DFT-HSE06 run on GaN (P6_3/mmc), at a pressure of 1.5 GPa finished: calculated minimum direct energy gap = 2.871 eV [experiment: GaN (wurtzite, P63mc) at ambient pressure: band gap = 3.39 eV (298 K)]
GW (G0W0@PBEsol) run on AlBN2 (P-4m2), ε_biax = -3.6% in the (001) plane finished: calculated minimum direct energy gap = 5.035 eV
PBE0 run on GeTiO3 (Amm2) finished: calculated minimum direct energy gap = 4.099 eV
HSE03 run on TiHfO4 (P-3m1) finished: calculated minimum direct energy gap = 4.787 eV
r²SCAN+D3(BJ) run on SnSiO4 (Cmmm) finished: calculated minimum direct energy gap = 2.584 eV
GW (G0W0@PBE) run on Al4PAs2Sb (Pmm2) finished: calculated minimum direct energy gap = 1.411 eV
HSEsol run on TiMgGeO5 (Amm2), +4.5% biaxial strain in (100), no Poisson relaxation finished: calculated minimum direct energy gap = 3.930 eV
HSE06@PBE run on beta-Ge3N4, [0001] axis strained uniaxially by +2.4% finished: calculated minimum direct energy gap = 3.192 eV
DFT-PBEsol run on MoWSe4, two-dimensional crystal, in-plane uniaxial ε = +2.25%, ⊥ shortest lattice translation, other dimensions kept constant finished: calculated minimum direct energy gap = 1.367 eV
HSE06@PBE run on alpha-GeTe, ε_biax = +1.6% in the (11-20) plane finished: calculated minimum direct energy gap = 0.891 eV
PBE+D3(BJ) run on SnGeO4 (Cmmm) finished: calculated minimum direct energy gap = 0.701 eV
HSE06@PBE run on MgSnGe2N4 (Cm), at 20 GPa finished: calculated minimum direct energy gap = 2.166 eV
DFT-PBEsol run on ZnMgO2 (P3m1) finished: calculated minimum direct energy gap = 2.248 eV [experiment: ZnMgO2 (alloy, P63mc): band gap = 4.5 eV (film)]
PBE+D3(BJ) run on IrS2 (Pnma) finished: calculated minimum direct energy gap = 0.636 eV [experiment: optical gap = 0.9 eV (300 K, direct)]
HSE06@PBE run on trigonal Bi2Cs3Br9, [1-100] axis strained uniaxially by +4.5% finished: calculated minimum direct energy gap = 3.104 eV [experiment: unstrained Bi2Cs3Br9 (P-3m1): band gap = 2.5 eV]
DFT-r2SCAN run on SrPbTi2O6 (Pmm2), +3% shear strain between [001] and [100] finished: calculated minimum direct energy gap = 2.675 eV